DFT-r2SCAN run on Ru2TaTi (#123) finished: formation energy from the elements = -0.61 eV atom⁻¹
PET-MAD-S 1.6 (machine-learned potential) run on hawleyite (CdS) finished: formation energy from the elements = -0.83 eV atom⁻¹; vs experiment: formation enthalpy = -148 kJ/mol (give or take 0.022, at 298 K, by oxide melt solution calorimetry)
r2SCAN+rVV10 run on ZrSi3O8 (C2/m) (remark: doubtful: it includes the strain energy of another functional's geometry) finished: formation energy from the elements = -3.04 eV atom⁻¹
PBE+D3(BJ) run on wurtzite InN finished: formation energy from the elements = 0.00 eV atom⁻¹; vs experiment: formation enthalpy = -4.8 kcal/mol (298 K)